Compound  Symmetry  System  measured  Functional  Remark  Result
ScZrSe (scandium zirconium selenide)  P4/nmm, No. 129  (110) surface, 10.7-Å-thick slab  -  r²SCAN  -  mean distance to the closest neighbouring atom 2.713 Å; distance between the top and bottom atomic planes of the slab 8.527 Å; closest atom–atom distance 2.637 Å
SnHf2S4Se2  P-3m1, No. 164  P_Se defect, 1 of 8 replaced  -  r2SCAN+D3(BJ)  doubtful: the moment doesn't fit the electron count, so bands are partly filled on this k-mesh  total spin magnetic moment of the cell 0.778 Bohr magnetons; largest atomic spin magnetic moment 0.212 Bohr magnetons
Bi2In4Li2Se3S  C2, No. 5  -  -  r²SCAN  -  bulk elastic modulus 34 GPa
intermetallic Ca2La2Ru  P4/mmm, No. 123  neutral Ca_La defect, supercell of 30 atoms  -  GGA-PBEsol  -  DOS within ~0.4 eV of E_F 0.932 states/eV per atom
YSc2In2N5  C2/m  -  -  SevenNet-0 (machine-learned potential)  -  heat of formation -1.01 eV per atom
PtPdSi2  Pmc21  (010) surface, 12.0 Å film  -  r²SCAN  -  mean distance to the closest neighbouring atom 2.399 Å; distance between the top and bottom atomic planes of the slab 10.83 Å; closest atom–atom distance 2.368 Å
HfZr4Zn  P4/mmm  -  -  GGA-PBEsol  -  elastic stiffness constant C33 127.0 GPa; elastic stiffness constant C44 49.30 GPa; Voigt-Reuss-Hill Poisson ratio ν_VRH 0.352; aggregate compressional wave velocity V_P 4.251 km/s; isotropic aggregate V_S 2.030 km/s; Debye temperature derived from elastic moduli 247.4 K
Cu2Rb2STe  Amm2, No. 38  Sb_S defect, 1 of 6 replaced  -  r2SCAN+D3(BJ)-ATM  -  energy of substitution 2.57 eV
intermetallic LaNiAl  P2_1/c, No. 14  -  -  r²SCAN  -  unit-cell parameter a 5.956 Å; cell length b 6.453 Å; c 8.182 Å
Ti2Mo2Rh  I4/mmm  (110) surface, 4.4 Å film  -  PET-OMat-S (machine-learned potential)  -  surface energy γ 2.24 J/m²
ZrSSe  P63mc  neutral Se vacancy, 24-atom cell  undoped ZrSSe (alloy, P-3m1): band gap = 1.32 eV (optical absorption)  HSE06+D3(BJ)  doubtful: a hybrid seldom loses a moment, so this one has probably kept a false state from its start  calculated widest DOS gap near the Fermi level E_F 1.015 eV; calculated electronic gap between occupied and empty levels 0.071 eV; total spin magnetic moment of the cell 0.000 Bohr magnetons; largest atomic spin magnetic moment 0.002 Bohr magnetons
Sc3Mn2IrGe3 (scandium manganese iridium germanide)  Amm2, No. 38  -  -  r²SCAN  -  DOS within ~0.4 eV of E_F 0.467 states/eV per atom; spin polarization near E_F -7.32 %; largest atomic spin magnetic moment 3.606 Bohr magnetons
Sc4PSe2S  P2/m  neutral Sc vacancy (next to 2 P, 1 S and 3 Se), 32-atom cell  -  GGA-PBEsol  -  DOS within ~0.4 eV of E_F 0.397 states/eV per atom
intermetallic IrIn5  I4/mcm, No. 140  neutral V_In defect (9-fold site), supercell of 24 atoms  -  LDA  -  DOS within ~0.4 eV of E_F 0.382 states/eV per atom
ZnCu2GeS2Te2  Fmm2, No. 42  In_Ge defect, 1 of 4 replaced  -  LDA  -  DOS within ~0.4 eV of E_F 0.202 states/eV per atom
In2Sb3GaTe9  Cm  -  -  r2SCAN+D3(BJ)  -  heat of formation -0.23 eV per atom
Y6InTe5 (yttrium indium telluride)  C2/m, No. 12  neutral V_Y defect (site 1 of 2), supercell of 36 atoms  -  r²SCAN  -  DOS within ~0.4 eV of E_F 0.356 states/eV per atom
intermetallic Ti3Al(100) surface  I4/mmm, No. 139  7.9-Å-thick slab  -  HSE12s  doubtful: it includes the strain energy of another functional's geometry  surface energy γ 2.03 J/m²
famatinite-type Cu3SbSe4  -  -  -  LDA  -  DOS within ~0.4 eV of E_F 0.387 states/eV per atom
Ba2TiSnO6  Amm2  neutral Cu interstitial, 30-atom cell, from the pure elements  -  HSE  doubtful: it includes the strain energy of another functional's geometry  formation energy E_f 5.07 eV
PdAl2  Fm-3m  Ru substituting for Al, 1 in 32  -  r2SCAN+D3(BJ)  doubtful  energy of substitution 2.30 eV
Ir2Rh7  P-31m  -  -  r2SCAN-L  doubtful: it includes the strain energy of another functional's geometry  heat of formation -0.01 eV per atom
Sn2CdHgSe4  Pm  -  -  rev-vdW-DF2  -  SnHgSe2–SnCdSe2 mixing energy (R3m endmembers as reference) 0.522 meV/atom
Hg2Zn2SeTe3  P3m1  (11-20) surface, 8.7 Å film  -  HSEsol  -  calculated bandgap energy 1.80 eV